Formula  Symmetry  System  Method  Remark  Result  measured
aluminum gallium arsenide Al₃Ga₅As₈  P1, no. 1  neutral As-on-Al antisite (site 1 of 3), simulation box of 32 atoms  HSE06@PBE  -  theoretical max. energy gap near EF 0.472 eV; theoretical HOMO-LUMO gap 0.472 eV  -
Zn₃SSeTe  P3m1, no. 156  neutral vacancy on the S sublattice, +0.75% biaxial epitaxial strain on (0001) (ordered-phase indexing), 24-atom simulation cell  HSE06@PBE  -  theoretical max. energy gap near EF 1.357 eV; theoretical HOMO-LUMO gap 1.357 eV  -
scandium indium aluminum nitride Sc₂In₂AlN₅  C2/m, no. 12  neutral vacancy on the N sublattice (next to 2 In and 4 Sc), simulation box of 30 atoms  DFT-HSE06  -  theoretical max. energy gap near EF 1.131 eV; theoretical HOMO-LUMO gap 0.000 eV  -
MgZnO2  P3m1  -  DFT-PBE  -  theoretical max. energy gap near EF 1.593 eV; theoretical HOMO-LUMO gap 1.593 eV  Mg0.5Zn0.5O (alloy): band gap = 4.5 eV (film)
Mg2Zn2SiGeS8  C2/m  -  DFT-r2SCAN  -  theoretical max. energy gap near EF 0.262 eV; theoretical HOMO-LUMO gap 0.262 eV  -
Si3Se2O4  C2  Sb substituting for Si (4-fold site), 1 in 9  DFT-PBE  -  theoretical max. energy gap near EF 0.829 eV; theoretical HOMO-LUMO gap 0.000 eV  -
CdZnSeS  I2₁2₁2₁, no. 24  As dopant on a S site, 1 in every 8 substituted  DFT-PBE  -  theoretical max. energy gap near EF 0.542 eV; theoretical HOMO-LUMO gap 0.000 eV  Cd0.5Zn0.5S0.5Se0.5 (wurtzite, P63mc): band gap = 2.43 eV (film, 300 K, optical transmission)
Mg2Zn5O7  R3m  neutral Zn vacancy (site 3 of 5), 42-atom cell  DFT-PBE  -  theoretical max. energy gap near EF 1.043 eV; theoretical HOMO-LUMO gap 0.000 eV  -
indium gallium nitride In₃GaN₄  P3m1, no. 156  -  HSE06+D3(BJ)  -  theoretical max. energy gap near EF 1.030 eV; theoretical HOMO-LUMO gap 1.030 eV  -
Ga₄TeSeS₂  R3m, no. 160  neutral S-on-Se antisite, simulation box of 32 atoms  HSE06@PBE  -  theoretical max. energy gap near EF 0.964 eV; theoretical HOMO-LUMO gap 0.964 eV  -
rhombohedral Al₄C₃  -  neutral Cu in an interstitial position, simulation box of 28 atoms  DFT-HSE06  doubtful  theoretical max. energy gap near EF 1.184 eV; total spin moment per cell 0.000 Bohr magnetons; largest single-site spin moment (m_max) 0.000 Bohr magnetons  undoped Al4C3 (R-3m): band gap = 2.3 eV (single crystal, optical absorption)
BiSeI  Pnma  -  DFT-HSE06  -  theoretical max. energy gap near EF 2.264 eV; theoretical HOMO-LUMO gap 2.264 eV  optical gap = 1.32 eV (light polarised E perpendicular to c)
indium aluminum arsenide InAlAs₂  P1, no. 1  Ti dopant on an In site (site 2 of 3), 1 in every 6 substituted  DFT-HSE06  doubtful  theoretical max. energy gap near EF 1.625 eV; theoretical HOMO-LUMO gap 1.625 eV  -
BaPbS₂O₈  Pmc2₁, no. 26  neutral vacancy on the S sublattice (site 2 of 2), simulation box of 24 atoms  optB86b-vdW  -  theoretical max. energy gap near EF 1.931 eV; theoretical HOMO-LUMO gap 0.373 eV  -
hafnium titanium vanadium oxide HfTi₂VO₈  Pm, no. 6  -  DFT-r2SCAN  -  theoretical max. energy gap near EF 2.389 eV; theoretical HOMO-LUMO gap 0.912 eV  -
cubic perovskite SrZrO₃  -  Ta dopant on a Zr site, 1 in every 8 substituted  DFT-PBE  -  theoretical max. energy gap near EF 3.182 eV; theoretical HOMO-LUMO gap 0.000 eV  -
Cd6ZnS7  P1  neutral S interstitial, 28-atom cell  DFT-PBE  -  theoretical max. energy gap near EF 0.802 eV; theoretical HOMO-LUMO gap 0.802 eV  -
Sr2CrO4Cl  Pbcm  Se substituting for Cl, 1 in 4  DFT-r2SCAN  -  theoretical max. energy gap near EF 0.220 eV; theoretical HOMO-LUMO gap 0.000 eV  -
titanium tin sulfide TiSn₃S₈  R3̄m, no. 166  neutral vacancy on the S sublattice (next to 3 Sn), simulation box of 24 atoms  SCAN  -  theoretical max. energy gap near EF 0.396 eV; theoretical HOMO-LUMO gap 0.396 eV  -
GeSi₃  Pmm2, no. 25  +1% biaxial epitaxial strain on (100), i.e. {110} referred to the cubic parent cell  PBE0@PBE  -  theoretical max. energy gap near EF 1.429 eV; theoretical HOMO-LUMO gap 1.429 eV  -
double perovskite Ba₂ScNbO₆  -  La dopant on a Ba site, 1 in every 6 substituted  DFT (LDA)  -  theoretical max. energy gap near EF 2.808 eV; theoretical HOMO-LUMO gap 0.000 eV  -
YScSi₂O₇  C2, no. 5  neutral native O interstitial, simulation box of 33 atoms  DFT-PBE  -  theoretical max. energy gap near EF 3.367 eV; theoretical HOMO-LUMO gap 3.367 eV  -
BaSb₂O₆  P3̄1m, no. 162  neutral vacancy on the Sb sublattice, simulation box of 27 atoms  HSE06@PBE  -  theoretical max. energy gap near EF 1.875 eV; theoretical HOMO-LUMO gap 1.471 eV; total spin moment per cell 5 Bohr magnetons; largest single-site spin moment (m_max) 0.414 Bohr magnetons  -
yttrium scandium indium nitride YSc₂In₃N₆  Cm, no. 8  neutral vacancy on the In sublattice (site 2 of 3), simulation box of 24 atoms  HSE06+D3(BJ)  -  theoretical max. energy gap near EF 1.575 eV; theoretical HOMO-LUMO gap 0.000 eV; largest single-site spin moment (m_max) 0.449 Bohr magnetons  -
InGaSSe  P6̄m2, no. 187  neutral vacancy on the Se sublattice, simulation box of 32 atoms  DFT-HSE06  -  theoretical max. energy gap near EF 1.097 eV; theoretical HOMO-LUMO gap 1.097 eV  -
CsKH₂F₄  I422, no. 97  biaxially strained by +1.6% in the (001) plane  DFT-PBEsol  -  theoretical max. energy gap near EF 6.500 eV; theoretical HOMO-LUMO gap 6.500 eV  -
Sn₃Ge₃N₈  R3, no. 146  C dopant on a N site (next to 3 Sn), 1 in every 16 substituted  vdW-DF-cx  -  theoretical max. energy gap near EF 0.391 eV; theoretical HOMO-LUMO gap 0.391 eV  -
AlB₃N₄  Pm, no. 6  -  HSE06@PBE  -  theoretical max. energy gap near EF 4.253 eV; theoretical HOMO-LUMO gap 4.253 eV  -
MgCdS2  P3m1  Te substituting for S (next to 1 Cd and 3 Mg), 1 in 18  vdW-DF2  -  theoretical max. energy gap near EF 1.930 eV; theoretical HOMO-LUMO gap 1.930 eV  -
Al₄BAs₅  Cm, no. 8  Ti dopant on an Al site (site 3 of 4), 1 in every 12 substituted  PBE0  -  theoretical max. energy gap near EF 0.459 eV; theoretical HOMO-LUMO gap 0.382 eV; total spin moment per cell 1 Bohr magnetons; largest single-site spin moment (m_max) 0.678 Bohr magnetons  -
Pb₂SSe  R3̄m, no. 166  neutral S-on-Se antisite, simulation box of 28 atoms  HSEsol  -  theoretical max. energy gap near EF 0.895 eV; theoretical HOMO-LUMO gap 0.895 eV  undoped PbS0.5Se0.5 (alloy, Fm-3m): band gap = 0.33 eV (300 K)
GeSi₂  P3m1, no. 156  -  DFT-r2SCAN  -  theoretical max. energy gap near EF 0.747 eV; theoretical HOMO-LUMO gap 0.747 eV  -